Within r2SCAN, a (10-1) slab of monoclinic Li2SiO3 (C2/m) is found to have an ionization energy of 6.1 eV.
Within r2SCAN+rVV10, a (011) slab of orthorhombic RbNbSe3 (P2_12_12_1) is found to have an ionization energy of 5.4 eV.
Measurements on GaSe (P-6m2) find an ionisation energy of 5.4 eV (ultraviolet photoemission in ultrahigh vacuum). The (110) surface of GaSe (Pnnm) was studied in r2SCAN, where its ionization energy equals 6.1 eV.
When HgS (phase not stated) is measured, the ionisation energy is 5.9 eV (photoelectric threshold). A (100) slab of orthorhombic HgS (Pnma) was studied in r2SCAN+D4, where its ionization energy equals 5.5 eV.
A (0001) slab of trigonal KMn2FeO6 (P-31m) was studied in r2SCAN+U, where its ionization energy equals 3.7 eV.
Within r2SCAN, a (001) slab of monoclinic La2Ti2O7 (P2_1) is found to have an ionization energy of 6.7 eV.
A (100) slab of zircon-type ScPO4 (I4_1/amd) was studied in r2SCAN, where its ionization energy equals 7.9 eV.
Within r2SCAN, a (100) slab of tetragonal InGaTe5 (I-4) is found to have an ionization energy of 5.7 eV.
A (11-20) slab of rhombohedral ZnBeTe2 (R3m) was studied in r2SCAN+rVV10, where its ionization energy equals 5.4 eV.
A (110) slab of orthorhombic BeAlRhSe4 (Imma) was studied in r2SCAN, where its ionization energy equals 5.6 eV.
A (001) slab of orthorhombic MgSnSbAs (I2_12_12_1) was studied in r2SCAN, where its ionization energy equals 5.1 eV.
A (11-1) slab of monoclinic Sc10O6Se9 (C2/m) was studied in r2SCAN+rVV10, where its ionization energy equals 5.4 eV.
A (111) slab of double perovskite Nd2MgTiO6 was studied in r2SCAN+rVV10 (remark: 4f levels left out), where its ionization energy equals 6.4 eV.
A (010) slab of orthorhombic SrWON2 (Pna2_1) was studied in r2SCAN, where its ionization energy equals 4.8 eV.
A (110) slab of orthorhombic BeSiS3 (C222_1) was studied in r2SCAN, where its ionization energy equals 6.5 eV.
A (120) slab of tetragonal ZnBe4Se5 (I-4) was studied in r2SCAN, where its ionization energy equals 6.2 eV.
A (111) slab of orthorhombic La2HfO2N2 (Pbam) was studied in r2SCAN, where its ionization energy equals 3.2 eV.
Within r2SCAN, a (010) slab of orthorhombic HBO2 (Pna2_1) is found to have an ionization energy of 7.4 eV.
Experiment gives ZnS (phase not stated) an ionisation energy of 7.5 eV. Within r2SCAN, the (111) surface of ZnS (Pa-3) is found to have an ionization energy of 6.6 eV.
Within r2SCAN, the (210) surface of LiCaSb (Pnma) is found to have an ionization energy of 4.3 eV.
A (110) slab of alpha-KrF2 (I4/mmm) was studied in r2SCAN+rVV10, where its ionization energy equals 8.5 eV.
Within r2SCAN, a (11-20) slab of rhombohedral HgGa4P4Se (R3m) is found to have an ionization energy of 5.5 eV.
The (100) surface of WMoTe2S2 (Pmc21) was studied in r2SCAN+rVV10, where its ionization energy equals 4.8 eV.
The (0001) surface of MnPtO3 (R-3) was studied in r2SCAN+U, where its ionization energy equals 5.0 eV.
A (100) slab of monoclinic Y2(CN2)3 (C2/m) was studied in r2SCAN, where its ionization energy equals 5.6 eV.
Within r2SCAN, a (100) slab of monoclinic CuAsTeSe (P2_1/c) is found to have an ionization energy of 4.8 eV.
Within r2SCAN+rVV10, a (001) slab of monoclinic SrCaIn4Sb2As2 (P2_1/m) is found to have an ionization energy of 4.7 eV.
Within r2SCAN+U, the (11-20) surface of MnS (P63/mmc) is found to have an ionization energy of 5.9 eV.
Within r2SCAN+rVV10, a (010) slab of orthorhombic TiOBr2 (Imm2) is found to have an ionization energy of 7.1 eV.
A (01-15) slab of rhombohedral Y2Al2C3 (R-3m) was studied in r2SCAN, where its ionization energy equals 3.2 eV.
Within r2SCAN+rVV10, the (11-1) surface of TlSb3S5 (P21/c) is found to have an ionization energy of 5.4 eV.
Within r2SCAN, a (001) slab of monoclinic BaPbLa2Ga2O8 (P2/m) is found to have an ionization energy of 3.0 eV.